NbCu (P4/nmm) by DFT-PBEsol → E_form 0.16 eV/atom
Li2Ta2SeTe3 (P3m1) by SCAN → hole effective mass (harmonic mean over directions) 0.789 m₀
YZnSn2 (P4/nmm), +3.6% uniaxial strain along [100] by vdW-DF2 → D(E) averaged from about 0.2 eV below to about 0.2 eV above EF 0.424 states/eV per atom
Ti3MnFe2 (P4/mmm) by DFT-r2SCAN → cell volume per atom 13.0 Å^3/atom
In2Cu2Hf2Se5S (Pm), -3% uniaxial strain along [100] by SOGGA → calculated minimum direct band gap 0.313 eV
palmierite-type strontium orthovanadate, +3% equibiaxial strain in (0001), other strain components zero by DFT-HSE06 → nearest-neighbor distance averaged over all atoms 1.888 Å, distance from strontium to the closest atom in its first coordination shell 2.435 Å, longest Sr–neighbour distance in the first coordination sphere 2.979 Å
Ag4Al3 (I4mm) by DFT-r2SCAN → cell length a 2.857 Å, c-axis length 28.49 Å, mass density 7.318 g/cc, nearest-neighbor distance averaged over all atoms 2.819 Å
Ru2CuAl4 (I4/mmm) by DFT-r2SCAN → cell volume per atom 14.1 Å^3/atom
C10H8Br2F2N2Pt (P-1), under an applied pressure of 0.5 GPa by r2SCAN+rVV10 → cell volume per atom 11.6 Å^3/atom
ZnAl2SnN4 (Pm), Pm-type order, 62% pairs of dissimilar atoms by DFT-HSE06 → cell length a 5.234 Å, cell parameter along the b axis 3.237 Å, c-axis length 5.609 Å, mass density 5.138 g/cc, nearest-neighbor distance averaged over all atoms 1.911 Å
MgTaCo4Ga2 (P4/mmm) by PBEsol+DMFT → largest paramagnetic-state d-shell local moment at long times 0.296 μ_B, largest instantaneous d-shell moment m_inst 1.399 μ_B, quasiparticle mass enhancement 1.577
ScRh4Al3 (R-3m) by DFT-r2SCAN → cell volume per atom 14.0 Å^3/atom
Pd6BiAs (R-3m), uniaxially strained by +1.5% along [0001] by MACE-MPA-0 (machine-learned potential) → strain energy 1.606 meV per atom, stress along the uniaxial loading direction (positive for tension) 1.968 GPa
EuSn2Si2 (P42mc) by PBE+U → E_form 0.00 eV/atom
HgMg2ZnTe4 (Pmm2) by PET-OMat-S (machine-learned potential) → E_form -0.59 eV/atom
SnI3 (R-3) by optPBE-vdW → cell volume per atom 50.4 Å^3/atom
Hf2MoMn3 (R-3m) by DFT-PBEsol → cell volume per atom 14.7 Å^3/atom
Ru3Pd3Al5Sn (Cmm2) by LAK → D(E) averaged from about 0.4 eV below to about 0.4 eV above EF 0.210 states/eV per atom
LaSn2TaO6 (R-3) by DFT-PBEsol → electron effective mass m* 0.47 m₀
SnHg2Zn3Se6 (C2) by DFT-r2SCAN → E_form -0.37 eV/atom
AuAlTi2O6 (P4/mmm), under an applied pressure of 12 GPa by DFT-PBEsol (remark: doubtful: the average over energy may be far from the value at the Fermi level itself, and can even change the other way) → D(E) averaged from about 0.2 eV below to about 0.2 eV above EF 0.210 states/eV per atom
Mo2As3 (C2/m) by DFT-PBEsol → cell volume per atom 16.9 Å^3/atom
Ag8In3Sn (R3m), uniaxially strained by +1% along [0001] by r2SCAN+SOC → D(E) averaged from about 0.4 eV below to about 0.4 eV above EF 0.330 states/eV per atom
aluminum hydride (R-3c), under an applied pressure of 5 GPa by MACE-MPA-0 (machine-learned potential) → cell volume per atom 8.1 Å^3/atom [observed: AlH3 (Pnnm) at ambient pressure: volume 9.52 Å³/atom (293 K, diffraction)]
Ru2PtAl3 (Cmmm) by DFT-PBEsol → modulus of rigidity (Hill average) 122.7 GPa, Hill-averaged Young's modulus 310.1 GPa, Poisson's ratio νH in the Hill approximation 0.263, longitudinal wave speed cL in a polycrystal 6.218 km/s, polycrystalline shear wave velocity 3.524 km/s, Debye characteristic temperature from elastic data 491.3 K
BaCuSO (Pmmm), uniaxially strained by +0.75% along [001] by r2SCAN+D3(BJ)-ATM → D(E) averaged from about 0.2 eV below to about 0.2 eV above EF 0.375 states/eV per atom, ⟨vF⟩ 4.587 10⁵ m/s
Rh3B2 (Imma) by MACE-MPA-0 (machine-learned potential) (remark: without LO-TO splitting) → highest Γ-point phonon frequency 661 1/cm
Zr4C3P (R-3m) by DFT-HSE06 → E_form -1.15 eV/atom
Mg4ZnHgAs4 (P3m1) by DFT-HSE06 → cell volume per atom 20.9 Å^3/atom
Ag2CdZn3Ga2S8 (P1), +3% uniaxial deformation along [010], cell otherwise fixed by DFT-r2SCAN → nearest-neighbor distance averaged over all atoms 2.356 Å, distance from cadmium to the closest atom in its first coordination shell 2.537 Å, longest Cd–neighbour distance in the first coordination sphere 2.563 Å
BaBiAlS4 (C2/m) by PET-OMAD-S (machine-learned potential) → lowest q = 0 optical phonon frequency ν_opt (minus sign if imaginary) -81.52 1/cm
gadolinium ditelluride (P4/nmm), uniaxially strained by +1% along [001] by DFT-PBEsol → calculated band-gap energy 0.00 eV